## Na2Nb2Se3S [P3m1, no. 156]
DFT (LDA) results
average volume per atom: 19.0 Å³/atom

## Ag8In3Sn [R3m, no. 160]
HSEsol results
average volume per atom: 19.5 Å³/atom

## Hf2TiVO8 [Pmm2, no. 25], at 3 gigapascals
DFT-PBEsol results
average volume per atom: 12.1 Å³/atom

## Mg4Ir8Al3Si [Pm-3m, no. 221]
SevenNet-l3i5 (machine-learned potential) results
average volume per atom: 14.1 Å³/atom

## IrPdNi4Ge4Si2 [I4mm, no. 107], +1.6% isotropic strain within the (100) plane
DFT-PBEsol results
average volume per atom: 13.9 Å³/atom

## In3S4 [C2/m, no. 12]
r²SCAN+D4 results
average volume per atom: 22.8 Å³/atom
measured: In3S4 (Fd-3m): volume 22.02 Å³/atom (diffraction)

## TaPt5 [C2/m]
BLYP results
average volume per atom: 16.7 Å³/atom

## Mg2Pt2ZnIn [P-4m2], at 8 GPa
DFT-r2SCAN results
average volume per atom: 18.4 Å³/atom

## K2TaCl6 [Fm-3m]
MACE-MPA-0 (machine-learned potential) results
average volume per atom: 29.1 Å³/atom
measured: volume 27.72 Å³/atom (293 K, diffraction)

## Cd4Zn4Se7Te [P3m1, no. 156]
DFT-r2SCAN results
average volume per atom: 26.5 Å³/atom

## SrGeH6 [Fm-3m]
SevenNet-0 (machine-learned potential) results
average volume per atom: 17.2 Å³/atom

## Ti2BN [Cmcm, no. 63]
PET-OMat-S (machine-learned potential) results
average volume per atom: 10.2 Å³/atom

## C5H10N2Te2 [C2/c, no. 15], at 4 gigapascals
r²SCAN+D3(BJ) results
average volume per atom: 8.9 Å³/atom

## Ba2BiCl [R-3m]
r²SCAN+rVV10 results
average volume per atom: 39.5 Å³/atom

## ZnWO4 [P1]
DFT-r2SCAN results
average volume per atom: 11.6 Å³/atom
measured: ZnWO4 (P2/c): volume 11.03 Å³/atom (diffraction)

## Pb2Hg3SnS6 [P3m1]
TM results
average volume per atom: 22.9 Å³/atom